DFT results

When BaSr2CrF8 (P-1, No. 2) is calculated with HSE06, the calculated band gap is 4.67 eV. When the VWMoGe6 (100) surface (Fmm2, No. 42) (film 7.0 angstroms in thickness) is calculated with PBEsol+DMFT, the calculated band gap is 0.00 eV. We ran HSE06 on the (100) surface of MnCo5Zn2 (I4/mmm) (4.0 Å film) and found that its calculated band gap is 0.00 eV. When the (100) surface of TaNbPd (P4/nmm) (4.9 Å film) is calculated with PBEsol, the calculated band gap is 0.00 eV. We ran HSE06 on Zn5SSe3Te (R3m) and found that its calculated band gap is 1.28 eV. When the CaRhSn2 (001) surface (Cmcm, No. 63) (film 11.2 angstroms in thickness) is calculated with HSE06, the calculated band gap is 0.00 eV. When the Ta2WMn (110) surface (Fm-3m, No. 225) (film 8.8 angstroms in thickness) is calculated with HISS, the calculated band gap is 0.00 eV. We ran PBEsol on Ga2Al2PSb3 (Cm, No. 8) and found that its calculated band gap is 0.00 eV. When a (110) film of Sc2ZrZn (about 9 Å thick (on the ordered crystal's own axes), with Y for the outermost Sc) is calculated with LDA, the calculated band gap is 0.00 eV. When the Au2Cu (001) surface (I4/mmm, No. 139) (film 21.9 angstroms in thickness) is calculated with PBEsol, the calculated band gap is 0.00 eV. We ran HSE06 on KGaTe2 (I-42d, No. 122) and found that its calculated band gap is 2.20 eV. We ran HSE06+D3 on BiAs5Sb2Se4Te8 (Pm, No. 6) and found that its calculated band gap is 0.49 eV. We ran HSE06 on the (0001) surface of Au4In2Sb (R-3m) (13.2 Å film) and found that its calculated band gap is 0.00 eV. We ran rSCAN on chromium silicon telluride (R-3, No. 148) and found that its calculated band gap is 0.58 eV. In the lab, it shows a band gap of 0.4 eV (layered rhombohedral R-3, single crystal, 300 K, UV-visible absorption). When the Sc3RhGa3Si2 (10-10) surface (P-62m, No. 189) (film 17.0 angstroms in thickness) is calculated with HSE12, the calculated band gap is 0.00 eV. When the Ti3Ru (010) surface (Immm, No. 71) (film 6.7 angstroms in thickness) is calculated with LDA, the calculated band gap is 0.00 eV. When the Cs3BAs2 (110) surface (C2/c, No. 15) (film 20.2 angstroms in thickness) is calculated with HSE06, the calculated band gap is 1.72 eV. Experimentally, bulk Cs3BAs2 (monoclinic) has a band gap of 1.8 eV (single crystal). We ran PBEsol on the Ti2NbGe2 (100) surface (P4/mbm, No. 127) (film 10.2 angstroms in thickness) and found that its calculated band gap is 0.00 eV. When the nickel disulfide (100) surface (Pnnm, No. 58) (film 13.6 angstroms in thickness) is calculated with HSE06, the calculated band gap is 0.00 eV. In experiments on bulk NiS2 (Pa-3), the band gap is 0.27 eV. We ran HSE06 on the Cs3GaF6 (11-20) surface (R-3, No. 148) (film 6.7 angstroms in thickness) and found that its calculated band gap is 6.69 eV. When the Ir2Sn3 (110) surface (C2/c, No. 15) (film 10.3 angstroms in thickness) is calculated with HSE12, the calculated band gap is 0.00 eV. When RbGeF2Cl (P21/m, No. 11) is calculated with optB88-vdW, the calculated band gap is 3.90 eV. When Sc2AlInSe6 (Cm) is calculated with HSE06+D3 (remark: doubtful: this method may have relaxed the cell to another structure than the given one), the calculated band gap is 1.48 eV. We ran BEEF-vdW on Y2ScZr3N6 (C2/m, No. 12) and found that its calculated band gap is 0.00 eV.